How well do first-principles methods describe Ni3MoO4(TeO3)2 (P212121)?

Volume: calculated: r2SCAN+U 13.95 Å³/atom | lab: 13.81 Å³/atom (293 K, diffraction)